Task: estimate the DFT-PBE result for the ferroelectric orthorhombic hafnium oxide (100) surface (slab thickness = 10.5 Å) (remark: doubtful: the cells may differ in a second way, such as a distortion that only some of them made, so their differences needn't come from the stated change).
Answer: calculated band gap 4.1 eV
When bulk HfO2 (phase not stated) is measured, the band gap is 5.8 eV.

Q: What does PW91 give for the beta-gallium oxide (100) surface (slab thickness = 11.9 Å)?
A: The calculated band gap is 2.2 eV.
Experiment gives bulk Ga2O3 (β, C2/m) an optical gap of 4.7 eV (single crystal, (100) face, UV transmission).

Task: estimate the DFT (r2SCAN) result for the (001) surface of CoS2 (space group Pa-3) (10.8 Å film).
Answer: calculated band gap 0.0 eV
Measurements on bulk CoS2 (Pa-3) find a band gap of 0 eV (a metal, no gap).

Q: What does AM05 give for zirconia (space group Pca21)?
A: The calculated band gap is 3.7 eV.
In experiments on ZrO2 (phase not stated), the band gap is 5.8 eV (gate oxide).

Task: estimate the DFT (LDA) result for a film with its surfaces parallel to the (100) planes of AgIn (slab thickness of about 7 Å, indexed in the ordered cell, In atoms nearest the surface replaced with Sn).
Answer: calculated band gap 0.0 eV

Task: estimate the DFT-PBE result for the MnP-type palladium monosilicide (001) surface (space group Pnma) (slab thickness = 12.4 Å).
Answer: calculated band gap 0.0 eV
As measured, bulk PdSi (B31, Pnma) has a band gap of 0 eV (a metal, no gap).

Task: estimate the optB86b-vdW result for the rocksalt scandium monosulfide (110) surface (slab thickness = 9.1 Å).
Answer: calculated band gap 0.0 eV
Experiment gives bulk ScS (Fm-3m) a band gap of 0 eV (a metal, no gap).

Q: What does DFT-PBE give for the Li2NbBiO6 (11-20) surface (space group R-3) (slab thickness = 7.8 Å)?
A: The calculated band gap is 1.1 eV.

Task: estimate the HSE03 result for a two-dimensional (2D) nanosheet of ZrSnS4 (space group P2/m) (4 ML).
Answer: calculated band gap 0.6 eV

Q: What does DFT-PBEsol give for a (110) film of NbC (about 13 Å thick, with Ti for the outermost Nb)?
A: The calculated band gap is 0.0 eV.

Q: What does rVV10 give for the rocksalt hafnium carbide (001) surface (slab thickness = 9.3 Å)?
A: The calculated band gap is 0.0 eV.

Q: What does WC give for the Ge5Si (010) surface (space group Imm2) (H-terminated 18.2 Å slab)?
A: The calculated band gap is 0.5 eV.

Q: What does DFT (LDA) give for tetragonal SrTiO3 (space group I4/mcm)?
A: The calculated band gap is 1.8 eV.
Experimentally, it has a band gap of 3.22 eV (perovskite, single crystal, 8 K, photoluminescence).

Task: estimate the DFT-PBE result for ordered HfGa0.5Al0.5 (space group Cmmm).
Answer: calculated band gap 0.0 eV

Task: estimate the HSE06@PBE result for the Li2HOI (001) surface (space group Pnma) (slab thickness = 6.5 Å).
Answer: calculated band gap 4.9 eV

Task: estimate the WC result for ZnGeSn2O6 (space group R3).
Answer: calculated band gap 1.0 eV

Task: estimate the PBEsol+D3(BJ) result for the CuPt-ordered In0.5Ga0.5P (11-20) surface (slab thickness = 6.0 Å).
Answer: calculated band gap 0.5 eV
As measured, bulk In0.5Ga0.5P (R3m) has a band gap of 1.8 eV (spontaneously ordered sample, approximate value).

Task: estimate the DFT (r2SCAN) result for the TiTaSi4 (110) surface (space group C2/m) (slab thickness = 6.8 Å).
Answer: calculated band gap 0.0 eV

Q: What does DFT-PBE give for LaYNb2O8 (space group C2)?
A: The calculated band gap is 3.7 eV.

Task: estimate the HSE06@PBE result for delta-cesium lead iodide (space group Pnma).
Answer: calculated band gap 3.1 eV

Task: estimate the WC result for the ordered PbS0.5Se0.5 (11-20) surface (space group R-3m) (slab thickness = 6.4 Å).
Answer: calculated band gap 0.0 eV
In experiments on bulk PbS0.5Se0.5 (alloy, Fm-3m), the band gap is 0.33 eV (300 K).

Task: estimate the PBE0@PBE result for the MgGeO2 (001) surface (space group Pnma) (slab thickness = 15.1 Å).
Answer: calculated band gap 3.0 eV

Task: estimate the WC result for Ru2CoCuAl8 (space group P4/mmm).
Answer: calculated band gap 0.0 eV

Task: estimate the WC result for a (001) film of MoCo2B4 (about 12 Å thick).
Answer: calculated band gap 0.0 eV